Computed values

manganese fluorotitanate in Fm-3m, #225 (-0.5% equibiaxial strain in (111)) was studied in optB88-vdW, where its largest spin moment on one atom equals 4.526 μB.
Within LDA+U, double perovskite strontium nickel tungstate in I4/m, #87 (uniaxial strain ε = +2% along [001]) is found to have a largest spin moment on one atom of 1.782 μB. When Sr2NiWO6 (I4/m) is measured, the ordered moment is 1.9 μB (for Ni, give or take 0.2, at 1.5 K, by neutron diffraction, on a powder).
Within PBEsol+SOC, langasite-type Sr3Fe3Si2SbO14 (parallel spin configuration) is found to have a largest spin moment on one atom of 3.933 μB and a largest orbital moment on one atom, in size of 0.016 μB. As measured, Sr3Fe3Si2SbO14 (P321) has an ordered moment of 4.31 μB (for Fe, 1.8 K, neutron powder diffraction).
Within PBEsol+SOC, BaSrLaFeO6 in F-43m, #216 (remark: not the ground state) is found to have a largest spin moment on one atom of 2.385 μB and a largest orbital moment on one atom, in size of 0.006 μB.